First-principles data

When InSiS3 (P-31m) (-0.5% biaxial strain in the (0001) plane) is calculated with HSE06+D3, the calculated minimum direct energy gap is 3.059 eV, the strain energy E_s is 0.603 meV atom⁻¹ and the mean in-plane stress (negative in compression) is -0.793 GPa.
When nickel monoboride (P6_3/mmc, #194) is calculated with CHGNet 0.3.0 (machine-learned potential), the mean atomic volume is 8.4 A^3/atom. As measured, NiB (Cmcm) has a volume of 8.02 Å³/atom (diffraction).